DFT results

## Ru2CoPt4Al (space group P4/mmm), on the lattice of Ru2CoPt4Cu
PBEsol results
net moment: 0.3 μB/atom

## Hf4ZrSnN8 (space group Amm2), [010] axis strained uniaxially by +1.2%
PBEsol results
volume: 12 Å³/atom

## Rh7Au (space group Fm-3m)
PET-OMat-S (machine-learned potential) results
shear modulus (Hill average): 110.3 GPa
Young's modulus (Hill average): 282.6 GPa
elastic constant C11: 322.2 GPa
elastic constant C12: 162.6 GPa
elastic constant C44: 136.9 GPa
Poisson's ratio (Hill average): 0.282

## Sc3Ni4Zn2 (space group C2/m)
r2SCAN results
mean distance from the Ni site to its first shell of neighbours: 2.811 Å

## InSbS2 (space group R3m)
r2SCAN+rVV10 results
mean electron mass: 0.29 m_e

## Li2HfF6 (space group P-31m), at 3 GPa
HISS+SOC results
volume: 11 Å³/atom
observed: Li2HfF6 (P-31m) at ambient pressure: volume 11.06 Å³/atom (293 K, diffraction)

## CaIrInSn (space group Cmc21), external pressure of 2 GPa
r2SCAN+SOC results
volume: 22 Å³/atom

## Sn9Si7 (space group P3m1), +1.5% biaxial strain parallel to (0001), zero out-of-plane strain
GFN1-xTB (tight binding) results
energy relative to the unstrained cell: 3.650 meV/atom
mean in-plane stress, positive in tension: 1.545 GPa

## BeCuGaSe3 (space group Cc), +1% biaxial strain in the (001) plane
MACE-MPA-0 (machine-learned potential) results
energy relative to the unstrained cell: 1.720 meV/atom
mean in-plane stress, positive in tension: 1.295 GPa

## SrAg2SeTe (space group P3m1), +3% biaxial strain parallel to (10-10), zero out-of-plane strain
rev-vdW-DF2 results
remark: doubtful: the gap is so narrow that the bands may be crossed or inverted
theoretical band gap: 0.1 eV

## MgAl2O4 (space group Cmce)
PBEsol results
theoretical smallest direct gap: 3.414 eV

## Cd3Hg2ZnTe6 (space group P3m1)
r2SCAN results
elastic constant C33: 76.61 GPa
elastic constant C44: 12.43 GPa
Poisson's ratio (Hill average): 0.340
longitudinal speed of sound in a polycrystal: 3.094 km/s
transverse speed of sound in a polycrystal: 1.522 km/s
elastic Debye temperature: 156.9 K

## Si3Ru2C2N3 (space group R3m), external pressure of 16 GPa
PBEsol results
density of states within about 0.2 eV of the Fermi level: 0.424 states/eV per atom

## YGaGe (space group P63/mmc), on the lattice of YSiGe
r2SCAN+SOC results
remark: doubtful
density of states within about 0.2 eV of the Fermi level: 0.280 states/eV per atom

## Rb4KH5 (space group R-3m)
HSE06 results
theoretical band gap: 4.0 eV

## CoFe5 (space group Amm2)
r2SCAN results
remark: doubtful: it relaxed to a cell whose proportions differ from the given one's by over 8%
net moment: 2.6 μB/atom

## C14H18Ag2Cl4N2 (space group C2/m), -3% biaxial strain in the (001) plane
r2SCAN+D3(BJ) results
volume: 11 Å³/atom

## La6Al2NO (space group Fm-3m)
M11-L results
remark: doubtful
density of states within about 0.2 eV of the Fermi level: 0.478 states/eV per atom

## Zr5Cr (space group Cmmm)
EV93 results
theoretical band gap: 0.0 eV

## KLi3S2 (space group R-3m)
r2SCAN-L results
mean electron mass: 0.46 m_e

## MgZrPt4Ga2 (space group Amm2), +1% biaxial strain in the (001) plane
PET-OMAD-S (machine-learned potential) results
volume: 16 Å³/atom

## NiPt2PdSi4 (space group Pm)
WC results
remark: doubtful: the average over energy may be far from the value at the Fermi level itself, and can even change the other way
density of states within about 0.2 eV of the Fermi level: 0.272 states/eV per atom

## Rh5Co (space group P2/m), spins 120° spiral
PBEsol results
remark: doubtful
net moment: 0.0 μB/atom

## KCdCl2Br (space group P4/mmm)
r2SCAN results
elastic constant C33: 58.72 GPa
elastic constant C44: 10.00 GPa
Poisson's ratio (Hill average): 0.316
longitudinal speed of sound in a polycrystal: 3.940 km/s
transverse speed of sound in a polycrystal: 2.046 km/s
elastic Debye temperature: 220.2 K